DFT results

- Ge₂SSe, two-dimensional crystal, +1% in-plane biaxial strain: SevenNet-l3i5 (machine-learned potential) frequency of the lowest Γ-point optical mode (negative values denote imaginary frequencies) 63.34 cm-1
- O₄ScTa [Cmc2₁, #36]: MACE-MPA-0 (machine-learned potential) frequency of the lowest Γ-point optical mode (negative values denote imaginary frequencies) 61.24 cm-1
- Sr2HfSnO6 [Fm-3m]: DFT (r2SCAN) frequency of the lowest Γ-point optical mode (negative values denote imaginary frequencies) -159.3 cm-1, average high-frequency dielectric constant 3.890, isotropically averaged refractive index n(λ → ∞) 1.972, birefringence (ne − no) 0.000
- GaAl2AsSb2 [Pm]: PET-OMat-S (machine-learned potential) frequency of the lowest Γ-point optical mode (negative values denote imaginary frequencies) 45.47 cm-1
- 8H-ZnS [P63mc], +1.5% uniaxial strain along [0001]: DFT (PBE) frequency of the lowest Γ-point optical mode (negative values denote imaginary frequencies) 33.07 cm-1, average high-frequency dielectric constant 5.947, isotropically averaged refractive index n(λ → ∞) 2.439 [observed: unstrained ZnS (F-43m): refractive index 2.364 (at 600 nm, minimum deviation in a prism); unstrained ZnS (ZnS type): electronic permittivity 5.07]
- α-rhombohedral B, uniaxial strain ε = -0.75% along [1-100]: CHGNet 0.3.0 (machine-learned potential) frequency of the lowest Γ-point optical mode (negative values denote imaginary frequencies) 221.3 cm-1
- Ga2In3N4As [Imm2]: MACE-MPA-0 (machine-learned potential) frequency of the lowest Γ-point optical mode (negative values denote imaginary frequencies) 32.33 cm-1
- Ba2YNbO6 [Fm-3m]: PET-OMAD-S (machine-learned potential) frequency of the lowest Γ-point optical mode (negative values denote imaginary frequencies) -91.97 cm-1